PrTe2Se (Cmcm): calculated and measured properties

### Volume
| source | value | notes |
|---|---|---|
| optB86b-vdW | 29.31 Å³/atom | calculated |
| r²SCAN+rVV10 | 29.43 Å³/atom | calculated |
| measured | 28.43 Å³/atom | diffraction |
| measured | 28.49 Å³/atom | diffraction |